First-principles data

Compound; Space group; Case; measured; Functional; Work function [eV]
ErAuAl; Pnma; (001) surface, ending in Er over Au; -; r2SCAN meta-GGA; 3.4
orthorhombic Cu3AsS4; -; (100) facet, outermost layer Cu2S2, subsurface CuAsS2; -; r2SCAN meta-GGA; 5.8
CrCoPt2; P4/mmm; (111) surface, ending in CrCoPt2 over CrCoPt2; -; r2SCAN meta-GGA; 4.9
Ti3Pt4Bi2Sb2; I-42m, #121; (001) facet, outermost layer a half-occupied layer of Pt, subsurface TiBi2; -; r2SCAN meta-GGA; 4.5
Ba2YCu2CoO7; Pmmm, #47; (011) facet, outermost layer O, subsurface CuO; -; r2SCAN meta-GGA; 4.5
Ca2Zn6Ga; P-3m1, #164; (0001) facet, outermost layer a half-occupied layer of Ga, subsurface Ca; -; r2SCAN meta-GGA; 2.5
Fe2Rh4ZnGa; P4/mmm; (101) surface, ending in 2 Rh over 2 Fe; -; r2SCAN meta-GGA; 4.3
LuCu2Si2; I4/mmm, #139; (101) facet, outermost layer Cu, subsurface Si; -; r2SCAN meta-GGA; 4.8
Hf3NbC2N2; R-3m, #166; (10-11) facet, outermost layer a half-occupied layer of Nb, subsurface N; -; r2SCAN meta-GGA; 4.0
Ca2FeNi3Ge4; P-4m2; (001) surface, ending in half a plane of Ca over Ni; -; r2SCAN meta-GGA; 2.3
La3NiIr2Zn3; P-62m, #189; (11-20) facet, outermost layer Zn, subsurface 2 La; -; r2SCAN meta-GGA; 2.5
NiPd4Al; Cmmm; (001) surface, ending in NiPd2 over Pd2Al; -; r2SCAN meta-GGA; 4.8
C16 Zr2Ni; I4/mcm, #140; (110) facet, outermost layer Zr, subsurface 2 Ni; -; r2SCAN meta-GGA; 3.5
CoSn-type NiIn; -; (10-10) facet, outermost layer In, subsurface 2 Ni; -; r2SCAN meta-GGA; 4.2
La3GaO; Pm-3m, #221; (100) facet, outermost layer LaGa, subsurface La2O; -; r2SCAN+rVV10; 2.4
BaZn13; Fm-3c, #226; (111) facet, outermost layer Ba, subsurface 3 Zn; -; r2SCAN meta-GGA; 2.8
bct In; -; (110) facet, outermost layer a half-occupied layer of In, subsurface In; In (I4/mmm): work function = 4.12 eV; r2SCAN meta-GGA; 4.0
Yb2Ru2O7; Fd-3m, #227; (111) facet, outermost layer 3 O, subsurface YbRu3; -; r2SCAN meta-GGA; 3.9
Tm2MgGe2; P4/mbm, #127; (001) facet, outermost layer 2 Tm, subsurface MgGe2; -; r2SCAN meta-GGA; 3.6
LaSbS; P4/nmm, #129; (100) facet, outermost layer a half-occupied layer of LaSbS, subsurface LaSbS; -; r2SCAN+rVV10; 3.9
AgTe3; Im-3m, #229; (211) facet, outermost layer AgTe, subsurface 2 Te; -; r2SCAN+rVV10; 5.1
TiIr; P4/mmm, #123; (001) facet, outermost layer a half-occupied layer of Ti, subsurface Ir; -; r2SCAN meta-GGA; 2.6
Ni2Si3; P63/mmc; (0001) surface, ending in half a plane of Si over Ni; -; r2SCAN meta-GGA; 4.9
Ta4N5; I4/m; (001) surface, ending in Ta4N5 over Ta4N5; -; r2SCAN meta-GGA; 2.9